First-principles data

compound, symmetry, system, theory, remark, result, experiment
wolframite-type ScNbO4, P2/c, "In substituting for Nb, 1 in 4", r2SCANh, -, calculated largest eigenvalue gap in the neighborhood of the Fermi level 3.001 eV; calculated HOMO-LUMO energy gap ΔEHL 1.292 eV; total spin magnetic moment of the cell 2 Bohr magnetons; largest local spin magnetic moment μ_spin 0.797 Bohr magnetons, "undoped ScNbO4 (monoclinic wolframite-type, P2/c): band gap = 4.8 eV (powder, UV-vis diffuse reflectance)"
sodium scandium lead oxide NaScPb2O6, R3, "In-on-Pb substitution (site 1 of 2), 1 out of 6", DD-PBE0, -, calculated largest eigenvalue gap in the neighborhood of the Fermi level 0.903 eV; calculated HOMO-LUMO energy gap ΔEHL 0.594 eV; total spin magnetic moment of the cell 1 Bohr magnetons; largest local spin magnetic moment μ_spin 0.286 Bohr magnetons, -
rubidium potassium niobium oxide Rb2KNbO4, I-42m, "neutral O self-interstitial, 32-atom simulation cell", r2SCAN0, -, calculated largest eigenvalue gap in the neighborhood of the Fermi level 5.786 eV; calculated HOMO-LUMO energy gap ΔEHL 5.786 eV, -
aluminum tin oxide AlSnO3, P-31m, "Ge-on-Al substitution, 1 out of 6", HSE06, -, calculated largest eigenvalue gap in the neighborhood of the Fermi level 2.665 eV; calculated HOMO-LUMO energy gap ΔEHL 0.000 eV, -
stannite-type copper zinc tin selenide, -, -, LDA, -, calculated largest eigenvalue gap in the neighborhood of the Fermi level 0.202 eV; calculated HOMO-LUMO energy gap ΔEHL 0.000 eV, "Cu2ZnSnSe4 (kesterite, I-4): band gap = 1.0 eV (approximate value)"
β-distrontium silicate, P21/c, "Mg-on-Sr substitution (17-fold site), 1 out of 16", HISS, -, calculated largest eigenvalue gap in the neighborhood of the Fermi level 7.032 eV; calculated HOMO-LUMO energy gap ΔEHL 7.032 eV, -
Pb8S5Se3, P-1, -, HSE06, -, calculated largest eigenvalue gap in the neighborhood of the Fermi level 0.824 eV; calculated HOMO-LUMO energy gap ΔEHL 0.824 eV, -
Ga2AlP3, Pm, "Si substituting for Al (site 1 of 2), 1 in 4", r2SCAN, -, calculated largest eigenvalue gap in the neighborhood of the Fermi level 1.602 eV; calculated HOMO-LUMO energy gap ΔEHL 0.000 eV, -
kyanite (Al2SiO5), -, "Ir-on-Al substitution (site 1 of 4), 1 out of 8", BLYP, -, calculated largest eigenvalue gap in the neighborhood of the Fermi level 2.680 eV; calculated HOMO-LUMO energy gap ΔEHL 2.680 eV, "undoped Al2SiO5 (kyanite, P-1): band gap = 9.4 eV (300 K, normal-incidence specular reflectance)"
Ba5Nb4O15, P-3m1, "Sc substituting for Nb (3-fold site), 1 in 4", LDA+U, -, calculated largest eigenvalue gap in the neighborhood of the Fermi level 2.028 eV; calculated HOMO-LUMO energy gap ΔEHL 0.000 eV, undoped Ba5Nb4O15 (P-3m1): band gap = 3.8 eV
ZnCs2P2Se6, P-1, "I-on-Se substitution (site 1 of 6), 1 out of 24", PBEsol, -, calculated largest eigenvalue gap in the neighborhood of the Fermi level 1.075 eV; calculated HOMO-LUMO energy gap ΔEHL 0.164 eV, -
CdI2-type SiS2, P-3m1, -, optB86b-vdW+SOC, -, calculated largest eigenvalue gap in the neighborhood of the Fermi level 1.379 eV; calculated HOMO-LUMO energy gap ΔEHL 1.379 eV, -
β-gallium monoselenide, -, "C-on-Se substitution, 1 out of 16", RS-DDH, -, calculated largest eigenvalue gap in the neighborhood of the Fermi level 1.102 eV; calculated HOMO-LUMO energy gap ΔEHL 0.879 eV, undoped GaSe (P63/mmc): band gap = 2.0 eV
cadmium tin oxide CdSnO2, P1, -, r2SCAN+D3(BJ), -, calculated largest eigenvalue gap in the neighborhood of the Fermi level 1.401 eV; calculated HOMO-LUMO energy gap ΔEHL 1.401 eV, -
indium gallium fluoride InGaF6, P-31c, "neutral vacancy on the F sublattice, 48-atom simulation cell", r2SCAN+D3(BJ), -, calculated largest eigenvalue gap in the neighborhood of the Fermi level 4.473 eV; calculated HOMO-LUMO energy gap ΔEHL 0.000 eV, -
K2ScBiTe4, P2/m, "I substituting for Te (next to 2 Bi, 3 K and 1 Sc), 1 in 16", r2SCAN, -, calculated largest eigenvalue gap in the neighborhood of the Fermi level 1.816 eV; calculated HOMO-LUMO energy gap ΔEHL 0.000 eV, -
bismuth niobium oxide Bi3NbO7, C2221, "neutral Bi-on-Nb antisite defect, 44-atom simulation cell", HISS, -, calculated largest eigenvalue gap in the neighborhood of the Fermi level 2.641 eV; calculated HOMO-LUMO energy gap ΔEHL 2.641 eV, -
Ca2KO6I, R3, "neutral Ca-on-I antisite defect, 40-atom simulation cell", DD-r2SCANH, doubtful, calculated largest eigenvalue gap in the neighborhood of the Fermi level 2.528 eV, -
In2Ga2P3As, Fmm2, "neutral O interstitial, 32-atom cell", PBE0, -, calculated largest eigenvalue gap in the neighborhood of the Fermi level 2.172 eV; calculated HOMO-LUMO energy gap ΔEHL 2.172 eV, -
chalcopyrite cadmium germanium diarsenide, -, "In-on-Cd substitution, 1 out of 10", HSE06, -, calculated largest eigenvalue gap in the neighborhood of the Fermi level 0.273 eV; calculated HOMO-LUMO energy gap ΔEHL 0.000 eV, "undoped CdGeAs2 (chalcopyrite, I-42d): band gap = 0.53 eV (298 K)"
Cd5S3Te2, Cm, "P-on-S substitution (site 2 of 3), 1 out of 9", N12, doubtful, calculated largest eigenvalue gap in the neighborhood of the Fermi level 0.432 eV, "CdS0.6Te0.4 (alloy): optical gap = 1.54 eV (film, direct allowed transition, Tauc plot)"
SnSi4C5, Cm, "P-on-C substitution (site 2 of 5), 1 out of 15", LDA, -, calculated largest eigenvalue gap in the neighborhood of the Fermi level 0.991 eV; calculated HOMO-LUMO energy gap ΔEHL 0.000 eV, -
rubidium hexafluorozirconate, P-3m1, "O-on-F substitution, 1 out of 18", HISS, -, calculated largest eigenvalue gap in the neighborhood of the Fermi level 5.196 eV; calculated HOMO-LUMO energy gap ΔEHL 5.196 eV; total spin magnetic moment of the cell 1 Bohr magnetons; largest local spin magnetic moment μ_spin 0.871 Bohr magnetons, -
Ga4HgP4Se, Cm, "As-on-P substitution (site 1 of 4), 1 out of 12", HISS, -, calculated largest eigenvalue gap in the neighborhood of the Fermi level 2.123 eV; calculated HOMO-LUMO energy gap ΔEHL 2.123 eV, -